DFT results

| formula | symmetry | case | functional | remark | result | measured |
|---|---|---|---|---|---|---|
| Ni15Sc6Si7 | R3m | - | r2SCAN meta-GGA | - | calculated density 6.13 g/cm3; formation energy with respect to competing phases 35 meV/atom; cohesive energy 5.26 eV per atom; D(EF) 0.65 per eV per atom | - |
| Ag24(AsO4)7(PO4) | R3 | - | HSE06 hybrid DFT | - | net magnetization 0.0 μ_B/atom | - |
| Sr3AlN3 | Cmce | - | r2SCAN+rVV10 | - | formation energy from the elements -1.0 eV per atom | - |
| MgGa2O4 | Imma | - | HSE06 hybrid DFT | - | net magnetization 0.0 μ_B/atom | - |
| Ta4C3As2 | P-3m1 | - | r2SCAN meta-GGA | - | calculated density 11.30 g/cm3; cohesive energy 7.24 eV per atom; D(EF) 0.413 per eV per atom | - |
| Al3Cu2RbO6 | R-3m | - | r2SCAN meta-GGA | - | volume per atom 11 Å^3/atom | - |
| 10H-SiC | P3m1 | - | HSE06 hybrid DFT | - | computed band gap Eg 3.3 eV | SiC (4H, P63mc): band gap 3.26 eV (300 K) |
| BeMgSi2C3 | P63/mmc | H interstitial | r2SCAN, against HSE06's band edges | - | EC − ED 0.52 eV; acceptor transition level relative to the valence band maximum 1.86 eV; depth of the defect's deepest level from the nearer band edge 0.52 eV; formation energy of H_i⁺ at the VBM 0.56 eV | - |
| MgBa2H2S2 | I4/mmm | - | HSE06 hybrid DFT | - | volume per atom 22 Å^3/atom | - |
| Zn2Ir2B | Immm | neutral vacancy on the Zn sublattice | r2SCAN meta-GGA | - | vacancy-induced Δμ_tot 0.00 μ_B | - |
| Pd2NiBiTe3 | P3m1 | - | DFT (PBEsol) | - | volume per atom 22 Å^3/atom | - |
| Mg9W12O2H2S24Cl16 | P3 | - | r2SCAN meta-GGA | - | formation energy from the elements -1.4 eV per atom | - |
| BeHg3S4 | I-42m | - | r2SCAN meta-GGA | - | calculated density 6.85 g/cm3; formation energy with respect to competing phases 51 meV/atom; cohesive energy 2.55 eV per atom | - |
| WTl4O5 | I4 | - | r2SCAN+U | - | volume per atom 18 Å^3/atom | - |
| Ni2Zr3Sc3 | Amm2 | - | r2SCAN meta-GGA | the magnetic order is undecided | maximum on-site magnetic moment 0.24 μ_B; volume magnetization μ0M 0.00 T; magnitude of the spin polarization at the Fermi level 0.00 %; FM stabilisation energy against the most favourable competing order -3 meV per magnetic atom | - |
| SiO2 | P212121 | - | r2SCAN meta-GGA | - | volume per atom 15 Å^3/atom | SiO2 (P3221): volume 13.03 Å³/atom (diffraction) |